| Compound | Space group | System | Theory | Result | lab value |
|---|---|---|---|---|---|
| Bi2NbTaTi2 | P4mm | superlattice period 1 + 1 | SevenNet-0 (machine-learned potential) | shear modulus (Hill average) 36.84 GPa; Young's modulus (Hill average) 99.20 GPa; highest zone-centre vibration of the computed cell 184.3 cm⁻¹; Poisson's ratio (Hill average) 0.346; longitudinal speed of sound in a polycrystal 3.803 km/s; transverse speed of sound in a polycrystal 1.845 km/s | - |
| Ti4Ni3Pt3 | Amm2 | 1 + 1 superlattice | MACE-MPA-0 (machine-learned potential) | shear modulus (Hill average) 51.13 GPa; Young's modulus (Hill average) 137.8 GPa; highest zone-centre vibration of the computed cell 236.3 cm⁻¹; Poisson's ratio (Hill average) 0.347; longitudinal speed of sound in a polycrystal 4.477 km/s; transverse speed of sound in a polycrystal 2.166 km/s | - |
| wurtzite HgTe | P63mc | - | PET-OMat-S+D3(BJ) (machine-learned potential) | shear modulus (Hill average) 12.98 GPa; Young's modulus (Hill average) 35.23 GPa; elastic constant C11 59.30 GPa; elastic constant C12 35.74 GPa; elastic constant C13 27.05 GPa; elastic constant C33 70.58 GPa | HgTe (F-43m): shear modulus 14.7 GPa, Young's modulus 39.4 GPa (290 K, Hill average from single-crystal stiffnesses) |
| W2SiGe3 | Amm2 | - | PET-MAD-S 1.6 (machine-learned potential) | shear modulus (Hill average) 145.1 GPa; Young's modulus (Hill average) 344.1 GPa; Poisson's ratio (Hill average) 0.186; longitudinal speed of sound in a polycrystal 5.684 km/s; transverse speed of sound in a polycrystal 3.531 km/s; elastic Debye temperature 474.2 K | - |
| MgAsP | I212121 | superlattice period 1 + 1 | MACE-MPA-0 (machine-learned potential) | shear modulus (Hill average) 14.95 GPa; Young's modulus (Hill average) 40.46 GPa; highest zone-centre vibration of the computed cell 302.9 cm⁻¹; Poisson's ratio (Hill average) 0.353; longitudinal speed of sound in a polycrystal 4.554 km/s; transverse speed of sound in a polycrystal 2.171 km/s | - |
| Ag2AlFeS4 | I-4 | - | SevenNet-l3i5 (machine-learned potential) | shear modulus (Hill average) 15.51 GPa; Young's modulus (Hill average) 42.57 GPa; elastic constant C11 70.94 GPa; elastic constant C12 50.75 GPa; elastic constant C13 47.51 GPa; elastic constant C33 66.77 GPa | - |
| Pt2NiCo | Pmmm | superlattice period 1 + 1 | EAM (force field) | shear modulus (Hill average) 60.90 GPa; Young's modulus (Hill average) 167.5 GPa; Poisson's ratio (Hill average) 0.375; longitudinal speed of sound in a polycrystal 4.294 km/s; transverse speed of sound in a polycrystal 1.919 km/s; elastic Debye temperature 275.9 K | - |
| VTiB2 | Amm2 | superlattice period 1 + 1 | PET-OMAD-S (machine-learned potential) | shear modulus (Hill average) 186.4 GPa; Young's modulus (Hill average) 435.3 GPa; highest zone-centre vibration of the computed cell 762.0 cm⁻¹; Poisson's ratio (Hill average) 0.168; longitudinal speed of sound in a polycrystal 9.455 km/s; transverse speed of sound in a polycrystal 5.974 km/s | - |
| ZnCdSe2 | R3m | 2 + 2 superlattice | PBEsol | shear modulus (Hill average) 19.57 GPa; Young's modulus (Hill average) 52.68 GPa; Poisson's ratio (Hill average) 0.346; longitudinal speed of sound in a polycrystal 3.878 km/s; transverse speed of sound in a polycrystal 1.883 km/s; elastic Debye temperature 214.7 K | - |
| Fe7Hf2 | C2/m | - | PET-OMat-S (machine-learned potential) | shear modulus (Hill average) 54.93 GPa; Young's modulus (Hill average) 146.5 GPa; highest zone-centre vibration of the computed cell 362.0 cm⁻¹; Poisson's ratio (Hill average) 0.334; longitudinal speed of sound in a polycrystal 4.597 km/s; transverse speed of sound in a polycrystal 2.297 km/s | - |
| Cu2CeLaSi2 | P-3m1 | superlattice period 1 + 1 | MACE-MPA-0 (machine-learned potential) | shear modulus (Hill average) 35.21 GPa; Young's modulus (Hill average) 90.20 GPa; highest zone-centre vibration of the computed cell 254.8 cm⁻¹; Poisson's ratio (Hill average) 0.281; longitudinal speed of sound in a polycrystal 4.329 km/s; transverse speed of sound in a polycrystal 2.389 km/s | - |
| TaNbPd6 | P21/m | 2 + 2 superlattice | MACE-MPA-0 (machine-learned potential) | shear modulus (Hill average) 74.70 GPa; Young's modulus (Hill average) 198.2 GPa; Poisson's ratio (Hill average) 0.327; longitudinal speed of sound in a polycrystal 4.895 km/s; transverse speed of sound in a polycrystal 2.483 km/s; elastic Debye temperature 331.4 K | - |
| ZrHfSc6 | Pm | superlattice period 1 + 1 | PET-OMAD-S (machine-learned potential) | shear modulus (Hill average) 28.98 GPa; Young's modulus (Hill average) 74.29 GPa; highest zone-centre vibration of the computed cell 201.7 cm⁻¹; Poisson's ratio (Hill average) 0.282; longitudinal speed of sound in a polycrystal 4.430 km/s; transverse speed of sound in a polycrystal 2.442 km/s | - |
| Ni2Co2VTaSi6 | Pm | superlattice period 1 + 1 | SevenNet-l3i5 (machine-learned potential) | shear modulus (Hill average) 34.61 GPa; Young's modulus (Hill average) 97.46 GPa; Poisson's ratio (Hill average) 0.408; longitudinal speed of sound in a polycrystal 5.885 km/s; transverse speed of sound in a polycrystal 2.320 km/s; elastic Debye temperature 327.3 K | - |
| PtNiTi4 | P4/nmm | superlattice period 2 + 2 | PET-OMat-S (machine-learned potential) | shear modulus (Hill average) 53.81 GPa; Young's modulus (Hill average) 143.6 GPa; Poisson's ratio (Hill average) 0.334; longitudinal speed of sound in a polycrystal 5.190 km/s; transverse speed of sound in a polycrystal 2.592 km/s; elastic Debye temperature 348.1 K | - |
| TlLiBr4 | C2/m | - | PET-OMat-S+D3(BJ) (machine-learned potential) | shear modulus (Hill average) 7.94 GPa; Young's modulus (Hill average) 20.60 GPa; highest zone-centre vibration of the computed cell 269.6 cm⁻¹; Poisson's ratio (Hill average) 0.298 | - |